We ran PET-OMAD-S (machine-learned potential) on Ca2YCP (P4/mmm) and found that its formation energy per atom is -0.46 eV per atom.
When CaCdSi2O6 (C2/c) is calculated with DFT (r2SCAN), the formation energy per atom is -2.80 eV per atom.
When PtSi (P63mc) is calculated with DFT-LDA (remark: doubtful: it includes the strain energy of another functional's geometry), the formation energy per atom is -0.34 eV per atom. Measurements on PtSi (Pnma) find a formation enthalpy of -0.62 eV/atom (298.15 K).
When Na3Hg2 (P4/mbm) is calculated with DFT (r2SCAN) (remark: doubtful: it includes the strain energy of another functional's geometry), the formation energy per atom is -0.20 eV per atom. Measurements on Na3Hg2 (P42/mnm) find a formation enthalpy of -96 kJ/mol (298 K).
When δ-ZrH2 (Fm-3m) is calculated with DFT (PBEsol), the formation energy per atom is -0.66 eV per atom. Experiment gives ZrH2 (I4/mmm) a formation enthalpy of -40.5 kcal/mol (298 K, decomposition pressures).
When K2NaGaCl6 (Fm-3m) is calculated with PBE+D4 (remark: doubtful: it includes the strain energy of another functional's geometry), the formation energy per atom is -1.72 eV per atom.
When Zr2Mn3Si (Ama2) is calculated with DFT (PBE), the formation energy per atom is -0.44 eV per atom.
We ran DFT (PBE) on In2NiAg (F-43m) and found that its formation energy per atom is 0.20 eV per atom.
When GeSi2C3 (P3m1) is calculated with rev-vdW-DF2, the formation energy per atom is 0.52 eV per atom.
When ordered Hf0.375Zr0.125Ti0.5Si (Pm) is calculated with WC (remark: doubtful: it includes the strain energy of another functional's geometry), the formation energy per atom is -0.86 eV per atom.
We ran DFT (PBE) on Ba3TaPb2O9 (P4/mmm) and found that its formation energy per atom is -2.15 eV per atom.
When Ge9C (Cm) is calculated with DFT-LDA (remark: doubtful: it includes the strain energy of another functional's geometry), the formation energy per atom is 0.22 eV per atom.